compound & symmetry & system & functional & remark & result & measured \\
\hline
chalcopyrite CdGeP2 & I-42d & - & DFT (PBEsol) & - & lowest ω_opt(Γ) (< 0 if imaginary) 60.11 cm^-1; average lattice thermal conductivity at 300 K 13.90 W/m·K; κL perpendicular to c at 300 K 13.95 W/m·K; κL along the c axis at 300 K 13.79 W/m·K; directionally averaged lattice thermal conductivity at 300 K without isotope scattering 14.51 W/m·K & thermal conductivity = 0.11 W/(cm K), or 11 W/(m K) (polycrystal, 298.2 K, n-type, stoichiometric), thermal conductivity = 11 W/(m K) (chalcopyrite, 300 K), thermal conductivity = 11 W/(m K) (300 K) \\
ordered In0.4Ga0.4Al0.2P & I-4m2, tetragonal & - & SCAN0 & - & calculated energy band gap 3.07 eV & - \\
NiMo2 & I4/mcm, tetragonal & - & rVV10 & - & E_form 0.07 eV atom⁻¹ & - \\
In2S2Te & I41md, tetragonal & - & PET-OMAD-S (machine-learned potential) & - & modulus of rigidity (Hill average) 11.03 GPa; VRH-averaged elastic modulus E 27.48 GPa; elastic stiffness constant C11 46.63 GPa; elastic stiffness constant C12 2.38 GPa; elastic stiffness constant C13 9.71 GPa; elastic stiffness constant C33 27.71 GPa & - \\
calcium zinc oxysulfide & P63mc, hexagonal & -0.75% strain applied along the [11-20] axis & r2SCAN+D3(BJ) & without LO-TO splitting & highest optical phonon frequency at Γ 630 cm^-1 & - \\
AlInZn3S6 & R3, rhombohedral & - & DFT (PBEsol) & - & low-frequency dielectric constant 9.2 & - \\
fluorite-type cobalt disilicide & Fm-3m, cubic & - & PBEsol+DMFT & - & maximum long-time d-shell magnetic moment in the paramagnetic phase 0.061 Bohr magnetons; max. instantaneous d moment 1.272 Bohr magnetons; quasiparticle mass enhancement 1/Z 1.107 & - \\
AlGa2N3 & Imm2, orthorhombic & (001)-plane biaxial strain: -1% & r2SCAN meta-GGA & - & calculated smallest direct gap 2.971 eV & AlGa2N3 (alloy, P63mc): band gap = 4.09 eV (film, photoluminescence peak) \\